Calculated properties

With r2SCAN+rVV10, we obtain for Al2Te3 [Cc] a K0 of 30 GPa.
Calculations on zinc blende ZnTe with r2SCAN+rVV10 yield a K0 of 52 GPa. Experiment gives it a bulk modulus of 51 GPa (zincblende).
Calculations on Ti₅Pd [P4/mmm, tetragonal] with r2SCAN+rVV10 yield a K0 of 127 GPa.
Calculations on Sb8Se9S3 [P-1] with r2SCAN+rVV10 yield a K0 of 26 GPa.
Calculations on Zn₂Mo₃O₈ [P6₃mc, hexagonal] with r2SCAN+U+rVV10 yield a K0 of 197 GPa.
Calculations on LaCu₃Ge [Cmcm, orthorhombic] with r2SCAN+rVV10 yield a K0 of 103 GPa.
With PBEsol, we obtain for Hf₆C₂N₃ [P3̄1m, trigonal] a K0 of 230 GPa.
With r2SCAN+rVV10, we obtain for Ni₂B [I4/mcm, tetragonal] a K0 of 284 GPa. When it is measured, the bulk modulus is 236.8 GPa (powder, high-pressure X-ray diffraction).
Calculations on Pt₂Al [Pnma, orthorhombic] with r2SCAN yield a K0 of 225 GPa.
Calculations on TiCo₄Ga₃ [Im3̄m, cubic] with r2SCAN yield a K0 of 175 GPa.
With r2SCAN, we obtain for TaSi [Cmcm, orthorhombic] a K0 of 213 GPa.
Calculations on Fe2HfAl [Fm-3m] with r2SCAN yield a K0 of 122 GPa.